| formula | symmetry | system | theory | result | lab value |
|---|---|---|---|---|---|
| Sr$_{2}$Ca$_{2}$GeTe$_{2}$ | Fdd2, orthorhombic | - | HSE06 | calculated lowest direct bandgap 1.74 eV; bandgap calculated with spin–orbit coupling (SOC) 1.46 eV | - |
| (NH$_{4}$)$_{2}$C$_{4}$O$_{4}$ | C2/m, monoclinic | - | HSE06 | calculated lowest direct bandgap 4.50 eV | - |
| Ba2PbMoO6 | P21/c | - | HSE06 | calculated lowest direct bandgap 2.17 eV | - |
| CuInS$_{2}$ | C222, orthorhombic | - | PBE0 | calculated lowest direct bandgap 1.92 eV; density 4.69 g/cm³; energy relative to the most stable decomposition products -80 meV atom⁻¹ | CuInS2 (chalcopyrite, I-42d): band gap 1.53 eV (single crystal, 300 K, spectroscopic ellipsometry), density 4.71 g/cm³ |
| SrCaCdF$_{6}$ | P4/nmm, tetragonal | - | HSE06 | calculated lowest direct bandgap 6.17 eV; bandgap calculated with spin–orbit coupling (SOC) 6.02 eV | - |
| Ba2LuTaO6 | I4/m | - | r²SCAN | calculated lowest direct bandgap 4.00 eV | - |
| GdMgAlO$_{4}$ | P2$_{1}$/c, monoclinic | - | HSE06 | calculated lowest direct bandgap 4.70 eV | - |
| CdAs$_{2}$ | I4$_{1}$22, tetragonal | - | HSE06 | calculated lowest direct bandgap 1.50 eV | - |
| FeOF | Pnma, orthorhombic | - | r²SCAN+U | calculated lowest direct bandgap 2.84 eV | - |
| NiHf$_{3}$S$_{6}$ | P31m, trigonal | - | r²SCAN | calculated lowest direct bandgap 0.97 eV | - |
| Ag2Au4Ga3Al3O12 | C2/m | no spin | HSE06 | calculated lowest direct bandgap 1.88 eV | - |
| 4H-GaN | P63mc | - | HSE06 | calculated lowest direct bandgap 3.10 eV; bandgap calculated with spin–orbit coupling (SOC) 3.09 eV; density 6.11 g/cm³; energy relative to the most stable decomposition products -550 meV atom⁻¹ | GaN (hexagonal, P63mc): density 6.1 g/cm³ (293 K); GaN (phase not stated): band gap 3.4 eV (direct, approximate); GaN (wurtzite, P63mc): band gap 3.4 eV (at Γ) |
| CsLi$_{2}$Sb | Pmmn, orthorhombic | - | r²SCAN+rVV10 | calculated lowest direct bandgap 1.22 eV | - |
| CaTe2O2F10 | P-1 | - | HSE06 | calculated lowest direct bandgap 5.07 eV; bandgap calculated with spin–orbit coupling (SOC) 5.07 eV | - |
| Na$_{2}$MgGeO$_{4}$ | Pc, monoclinic | - | HSE06 | calculated lowest direct bandgap 5.26 eV; bandgap calculated with spin–orbit coupling (SOC) 5.16 eV | - |
| Cs$_{3}$Mn$_{2}$Se$_{4}$ | Cmcm, orthorhombic | - | HSE06 | calculated lowest direct bandgap 1.39 eV | - |